Computed values

RbLiHfF6 (space group P312) by DFT (PBEsol) -> density 4.199 g/cc, mean nearest-neighbour (NN) spacing 2.090 Å, a 5.403 Å, unit-cell parameter c 6.021 Å, Hf-site bond length averaged over the 6 nearest neighbours 1.994 Å
Yb$_2$O$_2$Se (space group No. 164), at 3 GPa by PET-OMat-S (machine-learned potential) -> volume per atom 16.1 Å³ per atom; vs lab value: Yb2O2Se (P-3m1) at ambient pressure: volume 16.41 Å³/atom (diffraction)
Be2Sn2P3Sb (space group C2), on the lattice of Be2Sn2P3As by DFT (PBEsol) -> compression modulus 88 GPa
CS$_{14}$ (space group No. 166), at 3 GPa by DD-r2SCANH -> calculated direct band gap 3.710 eV
LaPdAuSn$_2$ (space group No. 129), -0.75% uniaxial strain along [110] by DFT (PBEsol) -> N(E) within ~0.2 eV of E$_F$ 0.395 states/eV per atom, E$_{strained}$ − E$_{unstrained}$ 0.288 meV/atom, uniaxial stress (tension positive) -0.524 GPa
CsCl-type RhAl, +1.5% biaxial strain in the (001) plane by mBEEF -> N(E) within ~0.2 eV of E$_F$ 0.308 states/eV per atom, average band velocity magnitude at E$_F$ 5.038 10⁵ m/s, E$_{strained}$ − E$_{unstrained}$ 6.605 meV/atom, average in-plane normal stress (+ tensile, − compressive) 5.988 GPa
Pt$_4$Ni$_3$Sn (space group No. 139), spins alternating (110) planes by DFT (PBEsol) -> density 16.11 g/cc, mean nearest-neighbour (NN) spacing 2.628 Å
Co$_2$NiIr$_2$Al$_5$ (space group No. 2), P-1 order by MACE-MPA-0 (machine-learned potential) -> arithmetic mean of the Voigt and Reuss shear moduli 93.79 GPa, Hill-averaged Young's modulus 243.9 GPa, largest normal-mode wavenumber at the simulation cell's Brillouin-zone center 394.7 1/cm, energy relative to the Cm ordering -0.835 meV/atom, ν$_H$ 0.300, aggregate compressional wave velocity V$_P$ 6.000 km/s
hexagonal close-packed Ni, -1% biaxial strain in the (10-10) plane by DFT (LDA) -> volume per atom 10.0 Å³ per atom; vs lab value: unstrained Ni (Fm-3m): volume 10.94 Å³/atom (diffraction)
VRuPd$_2$ (space group No. 123) by DFT (r2SCAN) -> Debye temperature (elastic) 457.2 K
Pt$_2$Pb$_5$ (space group No. 166) by DFT (PBEsol) -> N(E) within ~0.2 eV of E$_F$ 0.499 states/eV per atom, arithmetic mean of the Voigt and Reuss shear moduli 17.28 GPa, Hill-averaged Young's modulus 47.90 GPa, elastic stiffness constant C$_{11}$ 95.41 GPa, elastic stiffness constant C$_{12}$ 59.56 GPa, elastic stiffness constant C$_{13}$ 61.06 GPa
Ba2Bi2O5 (space group P21/c) by DFT (PBEsol) -> electron band mass 0.60 mₑ
Nb$_2$WMo (space group No. 225) by DFT (r2SCAN) -> calculated band-gap energy 0.00 eV
Ba$_5$SrLa$_2$Cd$_8$ (space group No. 139), on the lattice of Ba5SrLa2In8 by DFT (r2SCAN) -> N(E) within ~0.4 eV of E$_F$ 0.845 states/eV per atom
Fe$_5$Co$_2$Ni (space group No. 139), -1% biaxial strain in the (001) plane by DFT (r2SCAN) -> volume per atom 11.4 Å³ per atom
LiBiO$_2$ (space group No. 11) by r2SCAN+D3(BJ) -> volume per atom 14.2 Å³ per atom; vs lab value: LiBiO2 (Ibam): volume 14.51 Å³/atom (diffraction)
tetragonal CHN (space group No. 107), at 3 GPa by HSE06+D3 (remark: doubtful) -> electron band mass 1.37 mₑ
Ge$_4$H$_6$Cl$_{10}$Si$_4$ (space group No. 2) by GLLB-SC (remark: doubtful) -> harmonic mean of the directional hole effective masses 3.066 mₑ
ZrTaNbReS$_8$ (space group No. 8) by optB88-vdW (remark: doubtful: it includes the strain energy of another functional's geometry) -> formation energy per atom -1.26 eV per atom
UNCl (space group No. 129) by DFT (r2SCAN) -> formation energy per atom -2.04 eV per atom
Ti$_4$CdC$_2$As (space group No. 187) by RPA@r2SCAN -> formation energy per atom -0.75 eV per atom
GdNi$_4$Ga$_2$Al (space group No. 166) by HISS -> total magnetic moment per atom 0.90 Bohr magnetons per atom
GaIn$_5$As$_3$Sb$_3$ (space group No. 25), +2.4% uniaxial strain along [100] by LAK -> calculated direct band gap 0.213 eV
AuTlI$_4$ (space group No. 12) by r2SCAN+rVV10 -> harmonic mean of the directional hole effective masses 1.453 mₑ